According to rSCAN, cubic lithium manganese telluride (LiMn2Te4) (Fd-3m) has a net spin moment of 1.00 μ_B/atom. According to PBE+D3(BJ), trigonal Cd4SeTe3 (P3m1) (-1% biaxial strain in the (0001) plane) has a calculated E_g (direct) of 0.298 eV. According to rSCAN, Ta3NbIr4 (I4/mmm) has an electronic density of states near the Fermi level (within about 0.2 eV) of 0.738 states/eV per atom. According to PBE, orthorhombic intermetallic MnFePt2 (Pmmm) (remark: not the ground state) has an average volume per atom of 14.5 A^3/atom. At the PET-OMat-S (machine-learned potential) level, cubic intermetallic PtNi3 (Pm-3m) (on the lattice of MnNi3) (remark: without LO-TO splitting) shows a maximum zone-center phonon frequency (no LO-TO splitting) of 302 cm-1. According to PET-MAD-S 1.6 (machine-learned potential), cubic BaFCl (F-43m) (at 8 GPa) has an average volume per atom of 23.4 A^3/atom. In experiments on BaFCl (P4/nmm) at ambient pressure, the volume is 23.25 Å³/atom (diffraction). According to MACE-MPA-0 (machine-learned potential), rhombohedral Hf3Si3N8 (R3) has a stiffness matrix element C44 of 73.23 GPa, a polycrystalline Poisson's ratio ν (Hill average) of 0.294, an aggregate compressional wave velocity V_P of 5.877 km s⁻¹, a S-wave velocity of the polycrystalline material of 3.172 km s⁻¹ and a Debye temperature from elastic constants of 465.7 K. At the PBE+D3(BJ) level, trigonal indium gallium selenide (In3GaSe4) (P3m1) shows a harmonic mean of the directional hole effective masses of 0.120 mₑ, a G_Hill of 14.92 GPa, an aggregate Young's modulus Y (VRH) of 37.90 GPa, a stiffness matrix element C11 of 67.48 GPa and a stiffness matrix element C12 of 21.21 GPa. At the HSE06@PBE level, a sheet of TlGaS2 (-1% biaxial strain in its plane) (remark: doubtful) shows a conduction band minimum below the vacuum level of 4.88 eV. According to PBEsol, monoclinic yttrium scandium gallium nitride (Y2ScGaN4) (Cm) has an average electron effective mass of 0.30 mₑ. According to SevenNet-0 (machine-learned potential), rhombohedral hafnium tantalum carbide (Hf6TaC7) (R-3m) has a lowest optical phonon frequency at Γ (imaginary shown as negative) of 58.91 cm-1. At the GFN1-xTB (tight binding) level, InGaAlP3 (P3m1) (+2% biaxial strain in the (0001) plane) shows an E(ε) − E(0) of 7.432 meV atom⁻¹ and an average in-plane stress (tensile positive) of 2.549 GPa. According to LDA, cubic ZrSi (zirconium monosilicide) (Fm-3m) has a stiffness matrix element C44 of 22.98 GPa. At the PBE level, tetragonal LaAlO3 (lanthanum aluminate) (I4/mcm) (+1% uniaxial strain along [001]) shows a length of lattice vector a of 5.381 Å, a c-axis lattice parameter of 7.761 Å, a ρ of 6.323 g/cm3, an average nearest-neighbor distance ⟨d_NN⟩ of 2.048 Å, a minimum first-shell distance around O of 1.921 Å and a longest O–neighbour distance in the first coordination sphere of 1.940 Å. When unstrained LaAlO3 (rhombohedral perovskite, R-3c) is measured, the density is 6.51 g/cm³. At the PBEsol level, cubic intermetallic Ag2AuSn (F-43m) shows a ρ of 11.94 g/cm3, an average nearest-neighbor distance ⟨d_NN⟩ of 2.884 Å, a length of lattice vector a of 6.661 Å and a mean bond length between the Au site and its 8 nearest neighbours of 2.884 Å. According to PBE, orthorhombic intermetallic Fe2RhCo (Cmmm) has a net spin moment of 2.14 μ_B/atom.